{"formula": "indium(II) selenide (InSe)", "sg": "R3m, No. 160", "xc": "SevenNet-l3i5+D3(BJ) (machine-learned potential)", "formation enthalpy [eV/atom]": -0.49, "lab value": "formation enthalpy = -118 kJ/mol (powder, 298 K, standard enthalpy from Barin's thermochemical tables)"}
{"formula": "zinc-blende cadmium(II) sulfide", "xc": "PBEsol+D3(BJ)", "average electron effective mass [mₑ]": 0.13, "lab value": "CdS (wurtzite, P63mc): electron mass = 0.208 m_e"}
{"formula": "Si2Sn", "sg": "P3m1, No. 156", "case": "magnesium replacing silicon (site 6 of 8), 1 out of 32", "xc": "DFT-PBE", "remark": "doubtful: it includes the strain energy of another functional's geometry", "energy of substitution [eV]": 0.88}
{"formula": "MgCu2-type BaPd2", "case": "gold replacing palladium, 1 out of 16", "xc": "RPBE", "remark": "doubtful: it includes the strain energy of another functional's geometry", "energy of substitution [eV]": 0.00}
{"formula": "C11b Al2Fe", "case": "(100) face, 5.9 Å thin film", "xc": "DFT-PBEsol", "remark": "doubtful", "E_vac − EF [eV]": 4.24}
{"formula": "CdO4SiZn", "sg": "I212121, No. 24", "case": "fluorine replacing oxygen (site 2 of 2), 1 out of 16", "xc": "DFT-PBEsol", "energy of substitution [eV]": 0.59}
{"formula": "Ag3Rh", "sg": "Pm-3m, No. 221", "xc": "DFT-PBEsol", "density of states N(E) averaged over approximately EF ± 0.4 eV [states/eV per atom]": 0.782, "unscreened plasma energy averaged over polarisation directions [eV]": 5.255, "(ρλ)_avg over directions [10⁻¹⁶ Ω m²]": 9.034, "ΔE_mix vs. Fm-3m Rh and Fm-3m Ag [meV atom⁻¹]": 231.3}
{"formula": "HgO2Rb2", "sg": "Fmmm, No. 69", "xc": "DFT-PBEsol", "calculated density [g/cm³]": 5.562, "mean nearest-neighbour distance [Å]": 2.287, "average distance from Rb to its 5 nearest neighbors [Å]": 2.901}
{"formula": "cubic palladium diselenide", "case": "(001) face, 6.2 Å thin film", "xc": "DFT-PBE", "density of states N(E) averaged over approximately EF ± 0.2 eV [states/eV per atom]": 0.244}
{"formula": "MoTe4W", "case": "bromine replacing tellurium (next to 2 Mo and 1 W) in a sheet, x_Br = 4.17%", "xc": "DFT-PBEsol", "E_vac − EF [eV]": 3.68}
{"formula": "HfO8Zr3", "sg": "P-42m, No. 111", "case": "neutral native zirconium interstitial, supercell of 24 atoms", "xc": "DFT-PBEsol", "largest atomic shift in the host crystal [Å]": 0.186}
{"formula": "TiBiAl2O6", "sg": "R3", "xc": "DFT-r2SCAN", "density of states N(E) averaged over approximately EF ± 0.4 eV [states/eV per atom]": 0.354, "spin polarisation of the electronic states near the Fermi level [%]": 99.77, "largest local spin magnetic moment μ_spin [μB]": 0.867}
{"formula": "La2B4O8BrCl", "sg": "P1", "xc": "HSE06@PBE", "calculated bandgap energy [eV]": 6.63}
{"formula": "Ge3Sn", "sg": "Fmm2, No. 42", "case": "arsenic replacing tin, 1 out of 8", "xc": "DFT-r2SCAN", "energy of substitution [eV]": 0.37}
{"formula": "rutile tungsten(IV) oxide", "xc": "BLYP", "density of states N(E) averaged over approximately EF ± 0.2 eV [states/eV per atom]": 0.252}
{"formula": "GST-124 (GeSb2Te4)", "case": "neutral tellurium-on-germanium antisite defect in a sheet, supercell of 28 atoms", "xc": "HSE06@PBE", "remark": "doubtful", "conduction band minimum below the vacuum level [eV]": 3.93}
{"formula": "carbon (C)", "sg": "R-3m, No. 166", "case": "two-dimensional crystal, thickness of 2 layers", "xc": "rev-vdW-DF2", "cleaving energy [J m⁻²]": 0.39}
{"formula": "Ge2Ni2Sr", "sg": "I4/mmm, No. 139", "xc": "r2SCAN+rVV10", "remark": "doubtful: it includes the strain energy of another functional's geometry", "formation enthalpy [eV/atom]": -0.55}
{"formula": "AlRu2Ti", "sg": "P4/mmm, No. 123", "case": "(110) face, 8.5 Å thin film", "xc": "PET-OMAD-S (machine-learned potential)", "specific surface energy [J m⁻²]": 2.56}
{"formula": "HfNbS4", "sg": "P-3m1, No. 164", "case": "tantalum replacing niobium, 1 out of 4", "xc": "PET-OMat-S (machine-learned potential)", "remark": "doubtful: it includes the strain energy of another functional's geometry", "energy of substitution [eV]": -0.18}
{"formula": "AgCu2Sn", "sg": "P21/m", "case": "(010) surface, 6.7 Å film", "xc": "DFT-PBE", "mean nearest-neighbour distance [Å]": 2.686, "separation of the film's two opposite outermost atomic planes [Å]": 4.915, "minimum nearest-neighbour distance [Å]": 2.574}
{"formula": "HfPt3S3Se2Te3", "case": "two-dimensional crystal", "xc": "DFT-PBEsol", "calculated bandgap energy [eV]": 0.00}
{"formula": "InN3Sc2", "sg": "Immm, No. 71", "case": "(001) face, 4.8 Å thin film", "xc": "DFT-PBEsol", "specific surface energy [J m⁻²]": 3.10}
{"formula": "CuPt-ordered AsIn2P", "case": "(11-20) face, 8.5 Å thin film", "xc": "PET-MAD-S 1.6 (machine-learned potential)", "specific surface energy [J m⁻²]": 0.63}